Simulation summary

| Compound | Space group | System | experimental value | Functional | Remark | Result |
|---|---|---|---|---|---|---|
| chalcopyrite-type ZnSiP₂ | - | - | bulk modulus 97.5 GPa (powder) | MACE-MPA-0 (machine-learned potential) | - | bulk modulus K 92 GPa |
| ordered InSb₀.₇₅As₀.₂₅ | P4̄3m | Pb substitutional on In, substituted fraction x = 1/16 | - | r2SCAN | - | a 6.477 angstrom; mean dopant-site bond length (CN = 4) 2.916 angstrom; per-atom volume change ΔV/V0 1.215 % |
| SnSSe | P6₃mc | atomically thin sheet, 2 ML | - | HSE06@PBE | - | theoretical minimum direct band gap 1.850 eV |
| ordered AlAs₀.₇₅P₀.₂₅ | P4̄3m | - | - | PBEsol | - | hardness (Vickers, empirical estimate) 6.187 GPa; longitudinal wave speed cL in a polycrystal 6.205 km s⁻¹; shear sound speed (polycrystalline) 3.477 km s⁻¹; Debye temperature (elastic) 409.5 K |
| zinc-blende AlP (110) | F4̄3m | 11.7 Å thick | - | WC | doubtful: it includes the strain energy of another functional's geometry | surface energy 0.98 J/m^2 |
| Tl2O | R-3m | - | volume 22.51 Å³/atom (diffraction) | PBE+D3(BJ) | - | cell volume per atom 23.0 Å^3/atom |
| Pt₃SSe₅ | P3m1 | - | - | LDA | - | electronic density of states near the Fermi level (within about 0.4 eV) 0.248 states/eV per atom |
| BiSbTe3 | - | sheet | - | BLYP | - | theoretical maximum bandgap in the neighbourhood of the Fermi energy 0.914 eV; theoretical HOMO-LUMO energy gap ΔEHL 0.914 eV |
| yttrium titanium cadmium silicide (Y₃TiCd₅Si₆) | P31m | - | - | PET-OMat-S (machine-learned potential) | - | cell volume per atom 22.3 Å^3/atom |
| MgZnGeO4 | C2/m | - | - | PBE | - | bulk modulus K 112 GPa |
| MgCd₂ZnHg₂O₆ | Cm | - | - | SevenNet-l3i5 (machine-learned potential) | - | shear sound speed (polycrystalline) 1.723 km s⁻¹; Debye temperature (elastic) 231.0 K |
| ordered In₀.₂Al₀.₈P₀.₆As₀.₄ (010) | Cm | 8.0 Å thick | - | PBE+D3(BJ) | - | electron affinity 4.15 eV |